DFT results

[G0W0 with the Bethe-Salpeter equation (from r2SCAN)] LiCaMgSiN3 in C2/m, no. 12 (remark: estimated for the indirect exciton, with the direct one at 4.71 eV): calculated optical gap by G0W0 and the Bethe-Salpeter equation = 4.21 eV; vs experiment: LiCaMgSiN3 (C2/m): band gap 4.6 eV (powder, doped, UV/vis reflectance edge)
[G0W0 with the Wannier-Mott model (from r2SCAN)] MgGa2GeN4 in I-42m (remark: with the binding by the Wannier-Mott model): calculated optical gap by G0W0 and the Bethe-Salpeter equation = 3.71 eV
[G0W0 with the Wannier-Mott model (from r2SCAN)] thallium tin oxide (Tl2SnO3) in Pnma, no. 62 (remark: estimated for the indirect exciton, with the direct one at 2.53 eV, and with the binding by the Wannier-Mott model): calculated optical gap by G0W0 and the Bethe-Salpeter equation = 2.22 eV
[G0W0 with the Bethe-Salpeter equation (from r2SCAN)] barium molybdenum oxide (Ba3Mo2O9) in R-3c, no. 167: calculated optical gap by G0W0 and the Bethe-Salpeter equation = 3.50 eV, energy of the lowest direct exciton by G0W0 and the Bethe-Salpeter equation = 3.55 eV, calculated binding energy of the exciton that the optical gap counts = 1.28 eV
[G0W0 with the Bethe-Salpeter equation (from r2SCAN)] β-magnesium molybdate in C2/m, no. 12: calculated optical gap by G0W0 and the Bethe-Salpeter equation = 4.19 eV, energy of the lowest direct exciton by G0W0 and the Bethe-Salpeter equation = 4.24 eV, calculated binding energy of the exciton that the optical gap counts = 2.31 eV; vs experiment: optical gap 4.97 eV (the energy at which the edge's Urbach tails converge, from 100 to 500 K, by optical absorption, on a single crystal)
[G0W0 with the Bethe-Salpeter equation (from r2SCAN)] lanthanum zinc oxide (La2Zn2O5) in Pnma, no. 62: calculated optical gap by G0W0 and the Bethe-Salpeter equation = 3.61 eV, energy of the lowest direct exciton by G0W0 and the Bethe-Salpeter equation = 3.61 eV, calculated binding energy of the exciton that the optical gap counts = 0.22 eV